Simulation summary

PET-OMat-S (machine-learned potential) predicts that monoclinic Zn<sub>6</sub>SSe<sub>2</sub>Te<sub>3</sub> in Pm (-3% biaxial strain in the (001) plane) has a volume per atom of 24.7 A^3/atom.

PET-MAD-S 1.6 (machine-learned potential) gives rhombohedral Zr<sub>8</sub>SiC<sub>3</sub> in R-3m (at 8 GPa) a volume per atom of 17.7 A^3/atom.

r²SCAN gives orthorhombic Ca<sub>2</sub>In<sub>6</sub>SiGe in Amm2 a volume per atom of 26.4 A^3/atom.

In the lab, CaF2 (Fm-3m) at ambient pressure shows a volume of 13.58 Å³/atom (diffraction). PBEsol+D3 predicts that hexagonal CaF<sub>2</sub> in P6<sub>3</sub>/mmc (at 4 GPa) has a volume per atom of 11.1 A^3/atom.

PET-OMat-S (machine-learned potential) predicts that tetragonal Ta<sub>2</sub>Ru<sub>5</sub>Co in P4/mmm (-1.5% biaxial strain in the (100) plane) has a volume per atom of 14.2 A^3/atom.

PBEsol predicts that orthorhombic Ag<sub>3</sub>GeS<sub>4</sub> in Pmn2<sub>1</sub> (-2% uniaxial strain along [001]) has a volume per atom of 21.4 A^3/atom.

PET-MAD-S 1.6 (machine-learned potential) predicts that CsRbNa2SeS in Pmm2 has a volume per atom of 30.6 A^3/atom.

PBEsol gives tetragonal CoAg<sub>5</sub>Al in I4mm a volume per atom of 15.5 A^3/atom.

r²SCAN gives tetragonal Cr<sub>7</sub>Ga in I4/mmm (remark: doubtful) a volume per atom of 13.2 A^3/atom.

r2SCAN+D3(BJ)-ATM gives monoclinic Cu2SiS3 in Cc a volume per atom of 17.2 A^3/atom.

PBEsol predicts that hexagonal CsFeI<sub>3</sub> in P6<sub>3</sub>/mmc (spins alternating (0001) planes) has a volume per atom of 36.3 A^3/atom.

r²SCAN predicts that monoclinic CsRbIn<sub>2</sub>Br<sub>4</sub> in C2 (C2 order with 67% unlike pairs) has a volume per atom of 40.4 A^3/atom.

r²SCAN gives tetragonal Co<sub>8</sub>Sn in I4/mmm (no spin) a volume per atom of 11.0 A^3/atom.

r²SCAN predicts that tetragonal K<sub>2</sub>LiAg<sub>3</sub>V<sub>2</sub>O<sub>8</sub> in P-4 has a volume per atom of 14.6 A^3/atom.

Experimentally, C2H6Cl5TaTe (Cmc21) has a volume of 17.25 Å³/atom (100 K, diffraction). HSE06+D3(BJ) predicts that orthorhombic C<sub>2</sub>H<sub>6</sub>Cl<sub>5</sub>TaTe in Cmc2<sub>1</sub> has a volume per atom of 17.2 A^3/atom.

PBEsol predicts that monoclinic Sc<sub>4</sub>PAsBi<sub>2</sub> in P2/m (-1% biaxial strain in the (010) plane) has a volume per atom of 22.1 A^3/atom.

r²SCAN gives monoclinic MgGa<sub>2</sub>Se<sub>3</sub>Te in C2 a volume per atom of 27.3 A^3/atom.

PBEsol gives cubic RhAl in P2<sub>1</sub>3 a volume per atom of 13.6 A^3/atom.

When unstrained IrSn2 (Fm-3m) is measured, the volume is 21.22 Å³/atom (diffraction). r²SCAN gives cubic IrSn<sub>2</sub> in Fm-3m (-1.5% biaxial strain in the (110) plane) a volume per atom of 21.3 A^3/atom.

HSE06 predicts that monoclinic AlInB<sub>8</sub>P<sub>6</sub>Sb<sub>4</sub> in Pm (-2% uniaxial strain along [010]) has a volume per atom of 16.0 A^3/atom.

PET-MAD-S 1.6+D3(BJ) (machine-learned potential) predicts that triclinic AlSF in P-1 has a volume per atom of 16.9 A^3/atom.

PBEsol predicts that tetragonal MnCoGe in I4mm has a volume per atom of 11.6 A^3/atom.

PET-OMat-S (machine-learned potential) gives HfRh5 in Cmmm a volume per atom of 15.0 A^3/atom.

PBEsol gives orthorhombic NiSbO<sub>2</sub> in C222<sub>1</sub> (spins alternating (001) planes) a volume per atom of 13.3 A^3/atom.

MACE-MPA-0 (machine-learned potential) predicts that cubic BaBiN<sub>3</sub> in Pm-3m has a volume per atom of 18.1 A^3/atom.

LDA predicts that monoclinic GaAl<sub>5</sub>P<sub>4</sub>As<sub>2</sub> in Cm (-2% biaxial strain in the (001) plane) has a volume per atom of 20.2 A^3/atom.

r²SCAN predicts that monoclinic MgSnP<sub>2</sub>O<sub>8</sub> in C2/m (-0.5% biaxial strain in the (010) plane) has a volume per atom of 11.2 A^3/atom.

PBEsol gives orthorhombic CaMgZr<sub>2</sub>O<sub>6</sub> in Pmn2<sub>1</sub> a volume per atom of 12.1 A^3/atom.

r2SCAN+D3(BJ)-ATM+SOC predicts that tetragonal NbGe<sub>2</sub> in I4/mmm has a volume per atom of 16.1 A^3/atom.

PET-OMat-S (machine-learned potential) gives tetragonal Fe<sub>2</sub>WCSn in P4/mmm (-2% biaxial strain in the (001) plane) a volume per atom of 12.7 A^3/atom.

r²SCAN gives monoclinic NiAgRu<sub>6</sub> in P2/m a volume per atom of 13.7 A^3/atom.

r²SCAN gives MnPtO3 in R-3 a volume per atom of 11.4 A^3/atom.